Simulation summary

compound & space group & system & measured & theory & remark & result \\
\hline
Sn$_{3}$Co$_{2}$ (0001) & P6$_{3}$/mmc, hexagonal & 6.3 Å film & - & SevenNet-l3i5 (machine-learned potential) & - & surface energy 0.7 J/m2 \\
ZrAuGa2 & P4/mmm & neutral Au vacancy, 32-atom cell & - & DFT-r2SCAN & - & density of states within about 0.4 eV of the Fermi level 0.391 states/eV per atom \\
Fe$_{4}$NbHf$_{5}$ (101) & P4/mmm, tetragonal & 9.2 Å film & - & N12 & doubtful & net moment 0.1 μB/atom \\
AgNiCo$_{2}$ & I4/mmm, tetragonal & point defect $\mathrm{Li_{Ag}}$, 1 in 9 & - & DFT-r2SCAN & doubtful & net spin moment of the cell 39.9 μB \\
BaRh6Ge4 & P-6m2 & - & - & HSE12s & - & density of states within about 0.4 eV of the Fermi level 0.305 states/eV per atom \\
Al$_{4}$Fe$_{5}$Si (101) & P4/mmm, tetragonal & 8.3 Å film & - & MACE-MPA-0 (machine-learned potential) & - & surface energy 2.2 J/m2 \\
chalcopyrite CuBS$_{2}$ & - & point defect $\mathrm{Au_{B}}$, 1 in 8 & CuBS2 (I-42d): optical gap = 3.61 eV (at an unstated temperature, by diffuse reflectance, on a powder) & DFT-PBEsol & - & theoretical widest gap near the Fermi level 1.631 eV; theoretical gap between filled and empty levels 0.000 eV \\
ZnCaBaAs$_{2}$ (110) & Cmc2$_{1}$, orthorhombic & 4.2 Å film & - & HSEsol & - & theoretical smallest direct gap 1.803 eV \\
post-perovskite magnesium metagermanate & Cmcm, orthorhombic & - & MgGeO3 (phase not stated): formation enthalpy = -1208.3 kJ/mol (298 K) & MACE-MPA-0 (machine-learned potential) & - & energy of formation -2.1 eV/atom \\
SrSiO$_{3}$ (strontium metasilicate) & Pm-3m, cubic & point defect $\mathrm{Ca_{Sr}}$, 1 in 8 & - & DFT-r2SCAN & - & lattice constant a 3.647 Å; mean distance from the doped site to its 12 nearest neighbours 2.552 Å; change in volume per atom -0.857 % \\
AlScY$_{6}$N$_{8}$ & R-3m, rhombohedral & point defect $\mathrm{v_{Y}}$[0] (site 1 of 3), 48-atom cell & - & TM & doubtful: the moment doesn't fit the electron count, so bands are partly filled on this k-mesh & theoretical widest gap near the Fermi level 0.652 eV; theoretical gap between filled and empty levels 0.000 eV \\
Al$_{2}$Ga$_{8}$N$_{4}$As$_{5}$P & Pm, monoclinic & - & - & DFT-HSE06 & - & density of states within about 0.4 eV of the Fermi level 0.058 states/eV per atom \\
In$_{5}$Rh$_{2}$ (100) & C2/m, monoclinic & 13.2 Å film & - & DFT-r2SCAN & - & work function 4.4 eV \\
tetragonal IrV & - & - & - & PBEsol+DMFT & - & largest lasting moment of a d shell in the paramagnet 0.315 μB; largest instantaneous moment of a d shell 1.866 μB; mass enhancement of the quasiparticles 1.277 \\
Al$_{2}$Ni$_{3}$PdZr$_{2}$ & P3m1, trigonal & point defect $\mathrm{Sn_{Al}}$ (next to 3 Ni and 3 Pd), 1 in 8 & - & DFT-r2SCAN & - & substitution energy 0.5 eV \\
Al$_{6}$As$_{5}$Sb & Pmm2, orthorhombic & point defect $\mathrm{Al_{Sb}}$[0], 72-atom cell & - & DFT-PBEsol & doubtful: the moment doesn't fit the electron count, so bands are partly filled on this k-mesh & net spin moment of the cell 1 μB; largest spin moment on one atom 0.158 μB \\
Al$_{4}$NP$_{2}$As & Cm, monoclinic & - & - & PBE0 & - & theoretical widest gap near the Fermi level 1.604 eV; theoretical gap between filled and empty levels 1.604 eV \\
TiZrHf$_{2}$N$_{2}$ & Amm2, orthorhombic & point defect $\mathrm{v_{Hf}}$[0], 24-atom cell, from the pure elements & - & DFT-r2SCAN & - & defect formation energy 3.8 eV \\
Al$_{5}$Mo & R-3c, rhombohedral & point defect $\mathrm{Bi_{Mo}}$, 1 in 8 & - & DFT-HSE06 & - & density of states within about 0.4 eV of the Fermi level 0.289 states/eV per atom \\
SbPTe$_{3}$ & C2/m, monoclinic & - & - & OFR2 & doubtful: it includes the strain energy of another functional's geometry & energy of formation 0.0 eV/atom \\
ordered Mg$_{0.75}$Zn$_{0.25}$Se & P-43m, cubic & - & - & DFT-PBEsol & - & static permittivity 8 \\
BaReF6 & R-3m & - & - & DFT-PBEsol & - & bulk modulus 55 GPa \\
Ir$_{5}$V & Cmmm, orthorhombic & - & - & DFT-PBEsol & - & elastic Debye temperature 464.5 K \\
GaZn$_{3}$Pt$_{4}$Ca$_{2}$ & P-4m2, tetragonal & point defect $\mathrm{Ca_{i}}$[0], 30-atom cell, from the pure elements & - & PET-OMat-S (machine-learned potential) & - & defect formation energy 1.7 eV \\